Calculated properties

Within GGA-PBEsol, rock-salt yttrium arsenide is found to have a volume of 23.7 Å^3/atom. Experimentally, YAs (Fm-3m) has a volume of 24.21 Å³/atom (diffraction). Within PBEsol+DMFT at 600 K with a fixed double counting, paramagnetic, V2TeSe3 (space group Pm) is found to have a paramagnetic DMFT band gap of 0.0 eV, a DMFT mass renormalization of 2.10, an electronic specific heat coefficient γ per formula unit from dynamical mean-field theory of 44.2 mJ/(mol K²), a DMFT local moment μ_loc (instantaneous) of 2.03 Bohr magnetons and a long-time local moment from DMFT of 1.00 Bohr magnetons.